Computed values

Crystal & Space group & observed & Method & Calculated band gap [eV] \\
\hline
Be$_{2}$AlSi$_{2}$O$_{7}$F & P312 & - & DD-r2SCANH & 10.56 \\
lanthanum oxyiodide (LaOI) & P4/nmm & optical gap 4.82 eV (powder, diffuse reflectance edge) & rev-vdW-DF2 & 3.18 \\
NaCaGaN$_{2}$ & P2/m & - & HSE06 & 1.59 \\
LuBiSe$_{3}$ & P2$_{1}$/m & - & HSE06 & 2.14 \\
fergusonite lutetium niobate & - & - & GW (G0W0@r2SCAN) & 5.72 \\
Na2WO4 & I-42d & - & HSE06 & 6.14 \\
Li$_{4}$Sc$_{5}$Pd$_{4}$ & I4/mmm & - & PBE & 0.00 \\
Na2CaSbH & P4/mmm & - & HSE06 & 1.08 \\
Mg3ZnS4 & P2/m & - & r2SCANh & 3.65 \\
KBiSI$_{2}$ & P2$_{1}$/m & - & HSE06 & 2.08 \\
Ba$_{5}$Ni$_{5}$Bi & P$\bar{6}$m2 & - & r2SCAN & 0.00 \\
SnBrCl & Pnma & - & DD-r2SCANH with spin-orbit coupling & 3.93 \\
RbTlSe$_{2}$ & R$\bar{3}$m & - & HSE06 & 0.91 \\
Cs2NiGeCl6 & Fm-3m & - & r2SCAN+rVV10 & 1.54 \\
MgIr$_{3}$ & Pm$\bar{3}$m & - & r2SCAN & 0.00 \\
tungsten ditelluride (WTe$_{2}$) & R$\bar{3}$m & WTe2 (1T'): band gap 0.06 eV (monolayer, film, epitaxial, approximate, spin-orbit gap, STS and ARPES) & HSE06 & 1.35 \\
TlBiF$_{4}$ & Pmn2$_{1}$ & - & G0W0 with spin-orbit coupling & 5.46 \\
LiNi$_{2}$O$_{4}$ & Fd$\bar{3}$m & - & r2SCANh & 0.00 \\
Ruddlesden–Popper Sr3Ti2O7 & I4/mmm & band gap 3.2 eV (layered perovskite) & HSE06 & 3.44 \\
ScHTe & P$\bar{6}$m2 & - & HSE06 & 1.15 \\
Lu$_{2}$MgTiO$_{6}$ & Pmc2$_{1}$ & - & r2SCANh & 4.29 \\
CsTa3O6(SeO3)2 & P-3m1 & - & HSE06 & 4.21 \\
manganese tribromide (MnBr$_{3}$) & P$\bar{3}$1m & - & r2SCAN+rVV10 & 0.00 \\
BaMg$_{2}$Sb$_{2}$ & P$\bar{3}$m1 & - & HSE06 & 1.36 \\
Cs2Cu4ClF11 & Pnn2 & - & r2SCAN & 0.36 \\
GeH$_{3}$Br & P2$_{1}$/c & - & HSE06 & 5.35 \\
Rb$_{2}$NiCl$_{5}$ & P4/mmm & - & r2SCAN+U+rVV10 & 0.49 \\
CsSbTeO$_{6}$ & P312 & - & r2SCAN & 3.46 \\
Au7P10I & P-31m & - & HSE06 & 0.95 \\
BaMnFe$_{3}$O$_{7}$ & Cc & - & HSE06 & 2.88 \\
RbCdSb & P6$_{3}$/mmc & - & DD-RSH-CAM with spin-orbit coupling & 0.75 \\
K3Sn2I7 & I4/mmm & - & r2SCAN & 0.88 \\